Simulation summary

r²SCAN predicts that CaPd₆Y (P6̄m2) has a N(E) within ~0.4 eV of E_F of 0.625 states/eV per atom.

SevenNet-0+D3(BJ) (machine-learned potential) predicts that neutral antisite Ga on the P sublattice (Ga_P) (site 1 of 6) in Ga₅InP₆ (Pm) (24-atom cell, from the pure elements) has a formation energy E_f of 1.38 eV.

TASK predicts that a Bi-on-Se substitution (Bi_Se) in B₂PbSe₄ (I422) (1 in 16) has a net spin magnetic moment per cell of 0.996 μ_B and a maximum local spin moment of 0.353 μ_B.

GGA-PBEsol gives a neutral missing In atom (Va_In) in C₂InV₃ (P6₃/mmc) (48-atom cell, from the pure elements) a formation energy E_f of 1.40 eV.

r²SCAN gives a neutral missing Au atom (v_Au) (site 1 of 3) in Au₄Ba₂In₃Sb (P4̄m2) (30-atom cell) an average outward displacement of the defect's nearest neighbors of -0.164 Å and a largest atomic shift in the host crystal of 0.169 Å.

DFT-LDA gives an I-on-Br substitution (I_Br) in BrF₂Na (P6₃/mmc) (1 in 8) (remark: doubtful: it includes the strain energy of another functional's geometry) a substitutional energy of -0.25 eV.

r²SCAN predicts that a neutral native Ta interstitial (Taᵢ) in Ba₃O₉Sn₂Ta (P4/mmm) (30-atom cell) has a N(E) within ~0.4 eV of E_F of 0.070 states/eV per atom.

rev-vdW-DF2 predicts that a neutral missing Sr atom (v_Sr) in Mg₂Rh₂Sr (P4/mbm) (30-atom cell) has a N(E) within ~0.4 eV of E_F of 0.743 states/eV per atom.

HSE predicts that a S-on-Te substitution (S_Te) (site 5 of 7) in Cd₄Hg₃Te₇ (C2) (1 in 14) has a calculated largest gap near E_F of 0.691 eV and a calculated gap between the highest occupied and lowest unoccupied levels of 0.691 eV.

r²SCAN gives a neutral missing Br atom (v_Br) (next to 4 Na) in Br₅Na₃Rb₂ (C2/m) (30-atom cell, from the pure elements) a formation energy E_f of 4.41 eV.

rMS-RPBEl gives an ultrathin sheet of Mo₅S₇SeTe₂ a calculated largest gap near E_F of 1.440 eV and a calculated gap between the highest occupied and lowest unoccupied levels of 1.440 eV.

GGA-PBEsol predicts that Al₆Cu₂Ru(112̄0) (P3̄m1) (8.1 Å film) has a surface energy γ of 1.50 J/m².

r²SCAN+SOC gives a neutral Si vacancy (4-fold site) in YIrPtSi2 (P4/nmm) (40-atom cell) a N(E) within ~0.4 eV of E_F of 0.340 states/eV per atom.

r²SCAN gives CrN₅Nb₄(100) (I4/m) (10.3 Å film) (remark: doubtful) a N(E) within ~0.2 eV of E_F of 0.327 states/eV per atom.

optB86b-vdW+U predicts that HCrO2 (Cc) has a maximum local spin moment of 2.966 μ_B.

HSE predicts that a neutral missing Se atom (v_Se) (next to 2 Cu) in a sheet of Cu₂Sb₂Se₅ (36-atom cell) has a N(E) within ~0.4 eV of E_F of 0.386 states/eV per atom.

HLE17 gives MnNi2Zn (I4/mmm) a N(E) within ~0.2 eV of E_F of 0.331 states/eV per atom, a mean magnitude of the group velocity on the Fermi surface of 6.652 10⁵ m/s, a spin polarisation in the vicinity of the Fermi level of -18.70 % and a maximum local spin moment of 3.934 μ_B.

PET-OMat-S (machine-learned potential) predicts that AlBaCu₂ (C2/m) has a B_0 of 46 GPa.

PBEsol+DMFT gives PdSn₂ (Fm3̄m) a maximum dynamically screened moment of a d shell in the paramagnetic state of 0.014 μ_B, a max. d-shell μ_inst of 0.710 μ_B and a m*/m_band of 1.007.

r²SCAN+rVV10 predicts that a neutral missing Rb atom (v_Rb) (site 2 of 2) in Br₄KRb₂Tl (P2/m) (32-atom cell, from the pure elements) has a formation energy E_f of 4.76 eV.

GGA-PBEsol predicts that Co substituting for Fe (8-fold site) in Fe5Ge3 (P63/mcm) (1 in 20) has a substitutional energy of -0.08 eV.

r²SCAN+rVV10 predicts that the (100) surface of IrSi (iridium monosilicide) (P2₁/c) (12.6 Å film) has a N(E) within ~0.2 eV of E_F of 0.374 states/eV per atom.

r²SCAN+SOC predicts that In substituting for Sc (12-fold site) in Y2Sc2O (P4/mmm) (1 in 12) has a N(E) within ~0.4 eV of E_F of 0.993 states/eV per atom.

GGA-PBEsol predicts that BaCu₃O₄ (Cmmm) has a N(E) within ~0.4 eV of E_F of 0.330 states/eV per atom, a spin polarisation in the vicinity of the Fermi level of 4.92 % and a maximum local spin moment of 0.206 μ_B.

r²SCAN gives Ta4CoIr3Ge4 (Pm) an average distance between Co and its 4 nearest neighbours of 2.381 Å and an average distance between Ir and its 4 nearest neighbours of 2.470 Å.

HSE gives an Au-on-Se substitution (Au_Se) (4-fold site) in Bi₂O₁₀Se₃ (C2/c) (1 in 6) a calculated largest gap near E_F of 1.987 eV, a calculated gap between the highest occupied and lowest unoccupied levels of 0.819 eV, a net spin magnetic moment per cell of 3 μ_B and a maximum local spin moment of 0.569 μ_B.

r²SCAN gives Ca₄CuNi₃Si₈ (C2/m) a N(E) within ~0.4 eV of E_F of 0.286 states/eV per atom and an E_mix (ref. CaNiSi₂ and CaCuSi₂, both P63/mmc) of -5.761 meV/atom.

SevenNet-0 (machine-learned potential) gives IrO₃Sr₂ (Immm) a frequency of the lowest Γ-point optical mode (negative values denote imaginary frequencies) of 82.04 cm⁻¹.

BEEF-vdW predicts that a neutral C interstitial defect (Cᵢ) in CaGeTa (P4/nmm) (24-atom cell, from the pure elements) (remark: doubtful: it includes the strain energy of another functional's geometry) has a formation energy E_f of -0.44 eV.

As measured, Cs2NaO4V (P21/m) has a volume of 20.14 Å³/atom (diffraction). r²SCAN predicts that Cs₂NaO₄V (P2₁/m) has a V/N of 19.4 Å^3/atom.

GGA-PBEsol gives Cu₃Ni₂Pt (P3m1) a net spin moment of 0.09 μ_B/atom.

DFT-LDA predicts that a Pd-on-Co substitution (Pd_Co) (next to 4 Co, 2 Ir and 6 Ni) in Co₆IrNi₅ (Cmmm) (1 in 18) (remark: doubtful: it includes the strain energy of another functional's geometry) has a substitutional energy of 0.35 eV.